Formula & Symmetry & Case & measured & Functional & Remark & Computed band gap [eV] \\
\hline
Na2Zn(N3)4 & I-42m, no. 121 & - & - & HSE06 hybrid DFT & - & 5.2 \\
alpha-LaB3O6 & - & - & - & HSE06 hybrid DFT & - & 7.4 \\
alpha-AgAlO2 & - & - & band gap 3.2 eV (3-layer polytype, powder, diffuse reflectance) & HSE06 hybrid DFT & - & 2.8 \\
Co4As3P9 & R3 & - & - & HSE06 hybrid DFT & - & 0.3 \\
MoAs2Te2 & P3m1, no. 156 & - & - & HSE06 hybrid DFT & - & 1.0 \\
CsK2As7P4 & P-1 & - & - & HSE06 with spin-orbit coupling & - & 2.2 \\
Li2Mo3Ir15 & P2/m, no. 10 & - & - & r2SCAN meta-GGA & - & 0.0 \\
AcScSe2S & Cmcm, no. 63 & - & - & r2SCAN meta-GGA & - & 0.8 \\
Na2Ag2Br3Cl & P4/mmm, no. 123 & - & - & HSE06 hybrid DFT & - & 2.3 \\
PbTiGeO5 & C2/c, no. 15 & - & - & G0W0 with spin-orbit coupling & - & 3.7 \\
YBi2O4Cl & P4/mmm, no. 123 & - & band gap 2.5 eV (powder, diffuse reflectance) & HSE06 hybrid DFT & - & 2.4 \\
K5Br7 & C2/m, no. 12 & - & - & r2SCAN+rVV10 & - & 1.7 \\
OsIr3Al4 & Im-3m, no. 229 & - & - & r2SCAN meta-GGA & - & 0.0 \\
SnF3 & R-3, no. 148 & - & - & G0W0 with spin-orbit coupling & - & 6.1 \\
NaGeAs & P63mc & - & - & HSE06 hybrid DFT & - & 0.7 \\
RhTe2 & C2/m, no. 12 & - & RhTe2 (phase not stated): band gap 0 eV (a metal, no gap) & r2SCAN+rVV10 & - & 0.0 \\
LiYSe2 & R3m, no. 160 & - & - & HSE06 hybrid DFT & - & 1.3 \\
LaTaO4 & Cmc2_1, no. 36 & - & - & DD-r2SCANH with spin-orbit coupling & - & 5.6 \\
Ag2PbBr4 & I4/mmm, no. 139 & spin-paired calculation & - & r2SCAN meta-GGA & - & 1.6 \\
RaSeCl6 & R-3m & - & - & r2SCAN+rVV10 & - & 2.3 \\
Na2CS3 & P-62m, no. 189 & - & - & HSE06 hybrid DFT & - & 1.2 \\
KTeSe & I-42d, no. 122 & - & - & r2SCAN meta-GGA & - & 1.2 \\
SrGa2I4 & I4/mmm, no. 139 & start: r²SCAN & - & GW (G0W0@r2SCAN) & - & 2.6 \\
hexagonal BaH2 & P6_3/mmc, no. 194 & - & - & HSE06+D3 & - & 1.6 \\
TaMoSe4 & Pm & - & - & r2SCAN+rVV10 & - & 0.0 \\
CaZrF6 & P21/m & - & - & HSE06 hybrid DFT & - & 8.4 \\
CeNH & P4/nmm, no. 129 & - & - & r2SCAN meta-GGA & - & 1.3 \\
Mg2ZnAsN & P4/mmm, no. 123 & - & - & r2SCAN meta-GGA & - & 0.2 \\
TlPt2S3 & P6_3mc, no. 186 & - & - & HSE06 with spin-orbit coupling & - & 1.5 \\
Tl3BiF6 & R3 & - & - & r2SCAN+rVV10 & - & 3.9 \\
half-Heusler DyPdBi & - & - & - & r2SCAN meta-GGA & 4f levels left out & 0.1 \\
Ba2BiNbO6 & Fm-3m, no. 225 & - & Ba2BiNbO6 (double perovskite, R-3): band gap 2.8 eV (film, 300 K, UV-vis-NIR absorption) & HSE06 hybrid DFT & - & 3.2 \\